Computed values

ordered In0.5Al0.5P in P-4m2, 1 GPa by HSE06 -> calculated energy gap 2.1 eV [observed: In0.5Al0.5P (alloy, F-43m): smallest direct gap = 2.69 eV (film, 5 K)]
Sn3Se2Te4 in P-3m1, on the lattice of Zr3Se2Te4 by HSE03 -> calculated energy gap 0.0 eV
Au4Ru2Sc3Zr3 in I4/mmm by LDA -> calculated energy gap 0.0 eV
CdI2 (cadmium diiodide) in R-3m by HSE06 -> calculated energy gap 3.0 eV [observed: CdI2 (P63mc): band gap = 3.47 eV (an indirect gap, at an unstated temperature, from the absorption edge)]
Al3InN6Sc2 in Pm by HSE06 -> calculated energy gap 2.6 eV
TlAlPAs in P3m1 by M06-2X -> calculated energy gap 2.6 eV
SrCO3 (strontium carbonate) in R3m, uniaxially strained by -1% along [1-100] by r2SCAN -> calculated energy gap 5.1 eV
ordered Mg0.25Cd0.75Te0.5S0.5 in Fmm2 by OFR2 -> calculated energy gap 1.1 eV
BrInO4Sb2 in P4/mmm by TASK -> calculated energy gap 2.1 eV
AuNiPdSn2 in P3m1, (10-10) biaxial strain, ε = +1% by r2SCAN -> calculated energy gap 0.0 eV
B2PSb in R3m by PBEsol -> calculated energy gap 0.2 eV
BeSe6Zn5 in P3m1 by mBJ -> calculated energy gap 3.0 eV